Simulation summary

Calculations on the (10-10) surface of AlInS3 (#148) (thickness t = 5.5 Å) with DFT (PBE) yield a calculated smallest direct gap of 1.763 eV.
With rev-vdW-DF2, we obtain for B20 FeSi (remark: doubtful: the gap is so narrow that the bands may be crossed or inverted) a calculated smallest direct gap of 0.169 eV. When it is measured, the smallest direct gap is 0.07 eV (cubic FeSi (B20), single crystal, 7 K, spectroscopic ellipsometry).
With SCAN, we obtain for CuPt-ordered GaP0.5As0.5 a calculated smallest direct gap of 1.097 eV. Experiment gives GaP0.5As0.5 (alloy, F-43m) a smallest direct gap of 2.04 eV (polycrystal, 1e+17 carriers per cm³, 300 K, electroreflectance).
With HSE06 hybrid DFT, we obtain for the (11-20) surface of Al2GaP3 (#156) (thickness t = 7.7 Å) a calculated smallest direct gap of 2.255 eV.
With HSE06@PBE, we obtain for the (10-10) surface of wurtzite GaP (#186) (thickness t = 10.0 Å) a calculated smallest direct gap of 2.251 eV. Measurements on GaP (P63mc) find a band gap of 2.19 eV (nanostructure, film, 10 K, photoluminescence excitation).
Calculations on a sheet of BiS3Sb (#160) (3-layer slab) with DFT-LDA yield a calculated smallest direct gap of 0.420 eV.
Calculations on the (0001) surface of β-Ge3N4 (thickness t = 6.2 Å) with HSE06@PBE yield a calculated smallest direct gap of 2.395 eV.
Calculations on the (1 1 0) surface of chalcopyrite As2CdGe (#122) (thickness t = 8.4 Å) with revTPSS yield a calculated smallest direct gap of 0.898 eV. In the lab, bulk As2CdGe (I-42d) shows a band gap of 0.56 eV (295 K, infrared transmission).
Calculations on the (0001) surface of beta-N4Sn3 (#176) (thickness t = 8.6 Å) with HSE06 hybrid DFT yield a calculated smallest direct gap of 1.055 eV. Experiment gives bulk N4Sn3 (γ, spinel, Fd-3m) a band gap of 1.6 eV (direct, approximate).
With HSE06@PBE, we obtain for a sheet of WSSe (P-3m1) (1 layer) a calculated smallest direct gap of 2.345 eV. When WSSe (alloy, P63/mmc) is measured, the optical gap is 1.77 eV (1 layer, micro-photoluminescence peak).
Calculations on the (1 1 0) surface of galena (PbS) (thickness t = 12.5 Å) with HSEsol yield a calculated smallest direct gap of 1.532 eV. As measured, bulk PbS (rocksalt, Fm-3m) has a smallest direct gap of 0.41 eV (300 K).
With DFT-LDA, we obtain for the (0001) surface of alpha-quartz O2Si (thickness t = 10.9 Å) a calculated smallest direct gap of 3.775 eV. Experiment gives bulk O2Si (P42/mnm) an optical gap of 8.75 eV (single crystal, 290 K, optical absorption threshold).
With HSEsol, we obtain for the (0 0 1) surface of GaO3Sc (#62) (thickness t = 10.0 Å) a calculated smallest direct gap of 4.407 eV.
With r²SCAN+rVV10, we obtain for ordered GeSe0.5Te0.5 (#11) a calculated smallest direct gap of 0.672 eV.
With HSE06@PBE, we obtain for the (010) surface of InGa2Al2As5 (Cm) (4.1 Å film) a calculated smallest direct gap of 2.445 eV.
Calculations on the (010) surface of ScGaN2 (Pmc21) (5.9 Å film) with DFT (PBEsol) yield a calculated smallest direct gap of 1.722 eV.
With DFT-LDA, we obtain for r-BN a calculated smallest direct gap of 4.591 eV. Experiment gives BN (hexagonal layered, P63/mmc) a smallest direct gap of 6.36 eV (film, 300 K, photocurrent excitation spectroscopy).
Calculations on the (11-20) surface of Al2CaSi2 (#164) (thickness t = 8.3 Å) with DFT-LDA yield a calculated smallest direct gap of 0.811 eV.
Calculations on the (11-20) surface of ordered Ga0.25Al0.75N (#156) (thickness t = 6.3 Å) with DFT (PBE) yield a calculated smallest direct gap of 2.415 eV. Experiment gives Ga0.25Al0.75N (alloy, wurtzite, P63mc) a band gap of 5.25 eV (film, 300 K, deep-UV photoluminescence).
With HSE06@PBE, we obtain for the (1 1 0) surface of zinc-blende CdTe (#216) (thickness t = 6.9 Å) a calculated smallest direct gap of 2.209 eV. In the lab, bulk CdTe (F-43m) shows a band gap of 1.45 eV (bulk).
With HSE06+D3(BJ), we obtain for the (11-20) surface of AgGaSbCl (R3m) (4.4 Å film) a calculated smallest direct gap of 2.891 eV.
With r²SCAN+D3(BJ), we obtain for AlAs3Ga2 (#156) a calculated smallest direct gap of 1.233 eV.
With r²SCAN+D3(BJ), we obtain for Ga3H2P3 (#160) a calculated smallest direct gap of 1.780 eV.
Calculations on S2Sn (#227) with BLYP+D3(BJ) yield a calculated smallest direct gap of 1.212 eV. As measured, S2Sn (CdI2 type, P-3m1) has a smallest direct gap of 2.88 eV (single crystal, forbidden direct transitions, optical absorption).